| crystal | symmetry | system | method | calculated band gap [eV] | lab value |
|---|---|---|---|---|---|
| rubidium potassium bromide RbK₂Br₃ | P3̄m1 | keeping the RbK₂I₃ lattice | r²SCANh | 5.1 | - |
| LuAlO3 | Pmc21 | - | HISS+SOC | 6.9 | - |
| delafossite AgInO2 | R-3m | - | PBEsol+D3(BJ) | 0.2 | optical gap 2.1 eV (from a Tauc plot, at an unstated temperature, by diffuse reflectance, on a powder) |
| Cd2STe | I41/amd | - | HSE06 | 0.0 | - |